First-principles data

Formula  Symmetry  experiment  Theory  Result
NiPtTe$_{2}$  No. 160  -  r²SCAN+rVV10  density of states at the Fermi level with spin-orbit coupling 0.48 per eV per atom
CeIrAl  No. 62  -  r2SCAN  Ce 5d contribution to N(E$_{F}$) in states per eV per Ce atom 0.31; Ce 4f contribution to N(E$_{F}$) in states per eV per Ce atom 2.04; Ir 5d contribution to N(E$_{F}$) in states per eV per Ir atom 0.15; Al 3p contribution to N(E$_{F}$) in states per eV per Al atom 0.26
VO(PO4)  P42/mbc  -  r2SCAN  n-type DOS effective mass 3.4 m_0; conduction-band effective DOS at room temperature 1.6e+20 cm⁻³; energy separation between the two lowest conduction bands 0.03 eV; effective mass (holes) 7.1 m_0; m*$_{DOS}$,h 10 m_0; effective valence band density of states (300 K) 7.9e+20 cm⁻³
C$_{16}$H$_{22}$N$_{2}$O$_{4}$S  No. 1  -  r²SCAN+rVV10  E_above_hull 174 meV/atom; cohesive energy E$_{c}$ 4.66 eV atom⁻¹; mass per unit volume 1.37 g/cm^3
NbO2  P-1  NbO2 (I41/a): density = 5.9 g/cm³ (single crystal, 293 K); NbO2 (distorted rutile (alpha), I41/a): bulk modulus = 230 GPa (powder, equation of state from x-ray diffraction); NbO2 (tetragonal, I41/a): shear modulus = 97.7 GPa (298 K, Hill average from single-crystal constants, ultrasonic pulse), Poisson's ratio = 0.319 (296 K, Hill average from single-crystal constants, ultrasonic pulse)  r2SCAN  shear modulus G 72.1 GPa; elastic modulus 184 GPa; Poisson's ratio 0.28; mass per unit volume 5.42 g/cm^3; B 125 GPa; Ranganathan–Ostoja-Starzewski anisotropy index 1.7
FeNbTe$_{2}$  No. 53  -  HSE06  calculated energy band gap 0.00 eV
Ce$_{2}$Pt$_{2}$Cd  No. 127  -  r2SCAN  mean Bader effective charge Q$_{B}$ of Ce 1.52 e; mean Bader effective charge Q$_{B}$ of Pt -1.40 e; mean Bader effective charge Q$_{B}$ of Cd -0.23 e
Ba2HgWO6  C2/m  -  r2SCAN  shortest W–O distance 1.92 Å; shortest Hg–O distance 2.34 Å; shortest Ba–O distance 2.68 Å
Sr5CrN5  C2/m  -  r2SCAN  C$_{11}$ 99.8 GPa; C$_{12}$ 32.5 GPa; C$_{13}$ 20.7 GPa; C$_{22}$ 109 GPa; C$_{23}$ 30.5 GPa; C$_{33}$ 73.5 GPa
LaInTe2  R3m  -  r²SCAN+rVV10  electron band mass 0.64 m_0
Tl2Ba2Ca3Cu4O12  I4/mmm  -  r2SCAN  shortest Cu–O distance 1.92 Å; shortest Tl–O distance 2.00 Å; shortest Ca–O distance 2.46 Å; shortest Ba–O distance 2.74 Å
PaUSb$_{4}$  No. 99  -  r²SCAN+rVV10  ΔH$_{f}$ -0.58 eV atom⁻¹
C$_{10}$H$_{6}$Cl$_{4}$CuF$_{2}$N$_{2}$  No. 2  -  r²SCAN+rVV10  H 1s orbital occupancy per atom 0.7; H 1s-band center vs. VBM (occupied states) -6.49 eV; Cl 3p orbital occupancy per atom 5.3; Cl 3p-band center vs. VBM (occupied states) -2.42 eV; F 2p orbital occupancy per atom 5.2; F 2p-band center vs. VBM (occupied states) -6.43 eV
ScNi$_{4}$Pt  No. 216  -  r2SCAN  bare intraband plasma frequency ħω_p 3.48 eV; plasmonic FOM (−Re ε/Im ε) at 633 nm 0.37; solar absorptance of an opaque sample 36 %; visible light transmittance of a 10 nm film 22 %; mean imaginary part of the interband dielectric function from 800 to 2500 nm 57
Al2(CN2)3  R-3c  -  GW (G0W0 from r²SCAN)  calculated E$_{g}$ (direct) 5.58 eV; QP weight at the VBM 0.80; renormalisation factor Z at the conduction-band minimum 0.83
La  Im-3m  -  r2SCAN  plasma frequency 4.90 eV; square root of the mean-square Fermi velocity 5.02 ×10⁵ m/s; ρ$_{0λ}$ product 10.8 ×10⁻¹⁶ Ω m²; transport spin polarization P$_{t}$ 14 %